## Pt3HfS3Te3Se2, atomically thin sheet
PBEsol results
remark: doubtful
work function Φ: 4.7 eV

## CuSnO2 [P4mm], atomically thin sheet, 3-layer slab
r2SCAN+SOC results
work function Φ: 5.2 eV

## rock-salt HfN [Fm-3m], (001) surface, 9.0 Å film
PBE results
work function Φ: 2.0 eV
experiment: HfN (Fm-3m): work function = 3.7 eV

## MoP [P-6m2], (11-20) surface, 9.6 Å film
PBE results
work function Φ: 4.6 eV

## Ni2Ge [P63/mmc], (10-10) surface, 7.0 Å film
PBE results
work function Φ: 4.7 eV

## orthorhombic MnP [Pnma], (001) surface, 11.7 Å film
PBE results
work function Φ: 4.9 eV

## WC-type NbN, (11-20)-oriented surface, 5.9 Å thick film
LDA results
work function Φ: 4.3 eV
experiment: NbN (phase not stated): work function = 3.92 eV

## MnCoCuAl [P4mm], (110) surface, 6.3 Å film
PBE results
remark: not the ground state
work function Φ: 4.6 eV

## PtAs [P63/mmc], (11-20)-oriented surface, 5.8 Å thick film
r2SCAN+rVV10 results
work function Φ: 5.2 eV

## Pd2CaAs2 [I4/mmm], (100)-oriented surface, 8.7 Å thick film
RPBE results
work function Φ: 4.0 eV

## WC-type VN, (11-20)-oriented surface, 6.8 Å thick film
PBE results
work function Φ: 4.1 eV
experiment: VN (Fm-3m): work function = 2.75 eV (thermionic emission)

## Pd [Fm-3m], (111) surface, 13.7 Å film
PBE results
work function Φ: 5.3 eV
experiment: work function = 5.55 eV ((111) face)

## Al, (001)-oriented film, t ≈ 10 Å, outermost Al atoms replaced with Ni
LDA results
work function Φ: 4.6 eV

## B31 NiSi, (100)-oriented surface, 10.4 Å thick film
r2SCAN results
work function Φ: 4.9 eV
experiment: NiSi (Pnma): work function = 4.82 eV

## Pt2SrBaSb6 [Amm2], (110)-oriented surface, 5.3 Å thick film
PBE results
remark: doubtful
work function Φ: 3.6 eV

## orthorhombic PtSi, (001)-oriented surface, 12.0 Å thick film
LDA results
work function Φ: 4.9 eV
experiment: PtSi (Pnma): work function = 5.4 eV (300 K)